Computed values

| Crystal | Symmetry | Case | measured | Functional | Remark | Result |
|---|---|---|---|---|---|---|
| Ru2CoPt4Al | P4/mmm | - | - | r²SCAN | not the ground state | volume 14.2 Å³/atom |
| Pd6Se | R-3m, no. 166 | - | - | LDA | doubtful: it includes the strain energy of another functional's geometry | formation energy 0.00 eV/atom |
| MgTiF6 | R-3 | - | - | HSE | - | computed smallest direct gap 6.938 eV; Poisson's ratio (Hill average) 0.177; longitudinal speed of sound in a polycrystal 6.101 km/s; transverse speed of sound in a polycrystal 3.821 km/s; elastic Debye temperature 517.0 K |
| cubic Ba2BiTaO6 | Fm-3m | at 5 GPa | Ba2BiTaO6 (R-3): band gap 3.2 eV (film, 40 nm, optical absorption) | HSE | - | computed smallest direct gap 3.593 eV; hole mass (harmonic mean over directions) 0.342 m_e |
| Ti2Ta2Se7Te | Pm, no. 6 | - | - | rev-vdW-DF2 | - | formation energy -0.92 eV/atom |
| Ga3Al3P4N2 | P3m1, no. 156 | under biaxial strain of -2.4% in the (11-20) plane | - | GGA-PBEsol | - | energy relative to the unstrained cell 13.55 meV/atom; mean in-plane stress, positive in tension -5.527 GPa |
| Cs3GaF6 | I4/mmm, no. 139 | - | - | r²SCAN | - | density 4.607 g/cm³; mean distance to the nearest neighbour 2.218 Å; lattice constant a 6.439 Å; lattice constant c 10.13 Å; mean distance from the Ga site to its 6 nearest neighbours 1.917 Å |
| corundum-type V2O3 | R-3c | - | formation enthalpy -290 kcal/mol (298 K) | AM05 | doubtful: it includes the strain energy of another functional's geometry | formation energy -2.30 eV/atom |
| 1T-molybdenum diselenide | - | - | - | r2SCAN+D3(BJ) | - | volume 20.3 Å³/atom |
| Pd2TeSeO6 | Cm, no. 8 | +2% uniaxial strain parallel to [010] | - | rVV10 | - | volume 15.3 Å³/atom |
| BaIn2O4 | P2_1/m, no. 11 | under biaxial strain of -1.6% in the (100) plane | - | GGA-PBEsol | - | hole mass (harmonic mean over directions) 1.270 m_e; energy relative to the unstrained cell 5.666 meV/atom; mean in-plane stress, positive in tension -3.487 GPa |
| Rb2MgZn2S4 | C2/m, no. 12 | - | - | LDA | - | volume 21.9 Å³/atom |
| KNaPH | P3m1 | +3% uniaxial strain along [11-20] | - | AM05 | - | volume 23.5 Å³/atom |
| Ca4MgTe5 | R-3m, no. 166 | - | - | GGA-PBEsol | - | hole mass (harmonic mean over directions) 0.339 m_e |
| Ba2PtPdSi4 | Amm2, no. 38 | - | - | MACE-MPA-0 (machine-learned potential) | without LO-TO splitting | highest zone-center phonon 289 cm-1 |
| silver zinc tin sulfide | P2, no. 3 | - | - | r²SCAN | - | formation energy -0.37 eV/atom |
| Cu4In3Sn3 | P3m1, no. 156 | - | - | r²SCAN | - | density 7.871 g/cm³; mean distance to the nearest neighbour 2.616 Å; lattice constant a 4.298 Å; lattice constant c 12.59 Å; mean distance from the Cu site to its 8 nearest neighbours 2.706 Å |
| Co3Pt2Si5 | P4/mmm, no. 123 | - | - | PET-OMat-S (machine-learned potential) | - | volume 12.3 Å³/atom |
| In5AgSeS7 | R3m, no. 160 | - | - | HSE | - | volume 23.4 Å³/atom |
| CsHg | Pm-3m | - | - | optB88-vdW | - | formation energy -0.26 eV/atom |
| MgBeSnPbAs4 | P1, no. 1 | - | - | GGA-PBEsol | - | energy relative to the I-4 order -5.933 meV/atom |
| Nb4Mo3Co2 | P-3m1 | - | - | GGA-PBEsol | - | computed band gap 0.00 eV |
| BaSr2CaS4 | Cmmm, no. 65 | under biaxial strain of -3% in the (001) plane | - | GGA-PBEsol | doubtful | electron effective mass 0.40 m_e |
| PbO2 | Pnma | +3% uniaxial strain along [010] | - | r²SCAN | doubtful: the average over energy may be far from the value at the Fermi level itself, and can even change the other way | density of states within about 0.4 eV of the Fermi level 0.525 states/eV per atom |
| BaPtIrGa2 | I-4m2 | - | - | r²SCAN | - | density of states within about 0.2 eV of the Fermi level 0.380 states/eV per atom |
| C6H12S2 | P-1, no. 2 | - | - | M06-SX | - | computed smallest direct gap 3.789 eV |
| InGeP | P3m1 | +1.5% biaxial strain in the (0001) plane, other dimensions held | - | r²SCAN | - | energy relative to the unstrained cell 5.105 meV/atom; mean in-plane stress, positive in tension 2.256 GPa |
| LuGaO3 | Pm-3m, no. 221 | - | - | vdW-DF-C09 | - | elastic constant C44 97.08 GPa; Poisson's ratio (Hill average) 0.272; longitudinal speed of sound in a polycrystal 6.170 km/s; transverse speed of sound in a polycrystal 3.455 km/s; elastic Debye temperature 516.5 K |
| NiPtBi2O8 | P2/m, no. 10 | - | - | HSE | - | magnetic moment 0.16 μB/atom |
| TiVSi | P4/nmm, no. 129 | - | - | MACE-MPA-0 (machine-learned potential) | - | formation energy -0.69 eV/atom |
| Mo3RuIrPt | Amm2, no. 38 | at 8 gigapascals | - | GGA-PBEsol | - | volume 14.3 Å³/atom |
| Ba2IrPtIn4 | Amm2, no. 38 | -1% uniaxial strain parallel to [010] | - | r²SCAN | - | volume 26.6 Å³/atom |